First-principles data

HSE06 predicts that HfSnO [P3m1] has an atomic volume of 21.5 Å³ per atom.

LDA predicts that GaKSe2 [C2/c] (+1.6% (001) biaxial strain) has an atomic volume of 28.1 Å³ per atom.

r2SCAN predicts that rhombohedral aluminium carbide (+0.75% (11-20) biaxial strain) has an atomic volume of 11.6 Å³ per atom. Measurements on unstrained Al4C3 (R-3m) find a volume of 11.42 Å³/atom (diffraction).

HSE06 predicts that CaNiRuGe2 [I-4m2] has an atomic volume of 17.1 Å³ per atom.

LDA predicts that wurtzite MgSe [P63mc] (+1.2% biaxial strain in the (10-10) plane) has an atomic volume of 26.1 Å³ per atom.

TM predicts that Ta4CN3 [Pm] has an atomic volume of 11.8 Å³ per atom.

r2SCAN predicts that AuAgSe4 [P2/c] has an atomic volume of 23.9 Å³ per atom.

r2SCAN+D4 gives Rb3TeO3F3 [R3] an atomic volume of 18.8 Å³ per atom.